crystal	space group	case	theory	volume per atom [A^3/atom]	experiment
tetragonal Sc-Au-In compound ScAuIn$_5$	No. 123	-3% [001] uniaxial strain	PBEsol	22.7	-
hexagonal NbMoSeTe$_3$	No. 187	-	rev-vdW-DF2	24.6	-
monoclinic HfZrSn$_2$S$_8$ (hafnium zirconium tin sulfide)	No. 12	biaxially strained by -1.2% in the (001) plane	r2SCAN	23.2	-
AgBC4N4	P-43m	at 1.5 GPa	WC	18.0	-
monoclinic Sr-Mg-Sn compound Sr$_2$MgSn$_3$	No. 8	-	PBEsol	29.4	-
orthorhombic Ca-Ag compound CaAg$_2$	No. 74	biaxially strained by -2% in the (001) plane	r2SCAN	22.7	unstrained CaAg2 (Imma): volume 23.05 Å³/atom (diffraction)
tetragonal Rb$_2$AgAuH$_6$ (rubidium silver gold hydride)	No. 139	-	TPSSh	16.6	-
AgAlSnS4	C2	-	PET-OMAD-S (machine-learned potential)	23.0	-